compound; symmetry; system; theory; remark; result; measured
Ag-In-Sn compound Ag₂InSn; No. 187; +1.5% uniaxial strain along [0001]; GGA-PBEsol; -; DOS within ~0.2 eV of EF 0.397 states/eV per atom; -
W2Se3Te; P3m1; -; LDA; -; computed direct band gap 1.170 eV; -
AlSb (aluminum antimonide); -; -; GGA-PBEsol; -; compression modulus 50 GPa; bulk modulus = 58.2 GPa
Al₂B₂N₃P; No. 156; -; HSE06@PBE; -; computed energy band gap 1.66 eV; -
Co-Ru-Al compound CoRuAl₂; No. 123; -; PET-OMat-S (machine-learned potential); -; atomic volume 12.7 Å3/atom; -
Sr₂HfTiO₆ (strontium hafnium titanium oxide); No. 12; -; MACE-MPA-0 (machine-learned potential); -; atomic volume 13.1 Å3/atom; -
Ti₄CaSrBa₂O₁₂; No. 139; -1% biaxial strain in the (110) plane; PBE0; -; computed direct band gap 4.200 eV; -
Na₂AuP (sodium gold phosphide); No. 63; -0.5% uniaxial strain along [001]; GGA-PBE; -; "maximum distance from P to its first-shell neighbors 2.409 angstrom; average strain perpendicular to the loading direction 0.121 %"; -
In₄PAs₃; No. 38; -; LDA; -; relative energy E_rel (reference: Pmm2 ordering) 1.596 meV/atom; -
SnHfSSe3; -; sheet; GGA-PBEsol; without LO-TO splitting; highest optical phonon frequency at Γ 302 cm^-1; -
Hf₂Ba₂N₃F₃; No. 115; -; GGA-PBE; -; computed energy band gap 2.26 eV; -
In₂GaAlSe₆ (indium gallium aluminum selenide); No. 8; -; GGA-PBEsol; -; atomic volume 24.0 Å3/atom; -
FePO₃; No. 160; -1.5% biaxial strain in the (0001) plane, other dimensions held; GGA-PBEsol; doubtful; energy relative to the unstrained structure 6.094 meV/atom; -
Fe-Pt-Ni compound Fe₂PtNi; No. 65; -; r²SCAN; -; "DOS within ~0.2 eV of EF 0.623 states/eV per atom; mean Fermi speed 4.671 10⁵ m/s; spin polarization near EF -55.01 %; maximum spin magnetic moment on a single atom 3.083 μB"; -
NbFe₆Ge₆ (niobium iron germanide); No. 191; -; GGA-PBEsol; -; atomic volume 12.8 Å3/atom; volume = 13.40 Å³/atom (diffraction)
GaBAl₄N₆; No. 8; -; GGA-PBEsol; -; formation energy from the elements -1.18 eV/atom; -
MgZn₂O₃ (magnesium zinc oxide); No. 36; +1% biaxial strain in the (010) plane; rigid-ion Morse (force field); -; "energy relative to the unstrained structure 1.058 meV/atom; average in-plane normal stress (+ tensile, − compressive) 1.448 GPa"; -
SrAl₂TiO₆ (strontium aluminum titanium oxide); No. 123; on the lattice of SrAl2HfO6; optB88-vdW; -; computed direct band gap 0.856 eV; -
Cd₃S₂Te; No. 12; +2.25% shear strain between [010] and [100]; GGA-PBE; -; DOS within ~0.4 eV of EF 0.140 states/eV per atom; -
InGa₂AlO₆ (indium gallium aluminum oxide); No. 8; +2% biaxial strain in the (010) plane; HSE06@PBE; -; computed energy band gap 3.47 eV; -
Ga4NPAs2; Pmm2; -; LDA; -; DOS within ~0.2 eV of EF 0.201 states/eV per atom; -
Co₄NiSi₁₀ (cobalt nickel silicide); No. 87; -; GGA-PBEsol; -; formation energy from the elements -0.56 eV/atom; -
Ag-Ni-Sn compound Ag₅NiSn₂; No. 59; -1.6% biaxial strain in the (100) plane; GGA-PBEsol; -; "DOS within ~0.4 eV of EF 0.385 states/eV per atom; energy relative to the unstrained structure 4.275 meV/atom; average in-plane normal stress (+ tensile, − compressive) -2.634 GPa"; -
Pb4Sn2P2O13; Imm2; on the lattice of Pb4Sn2Sb2O13; GGA-PBEsol; -; "mean nearest-neighbour distance 1.961 angstrom; average distance from the P site to its 6 nearest neighbors 1.832 angstrom"; -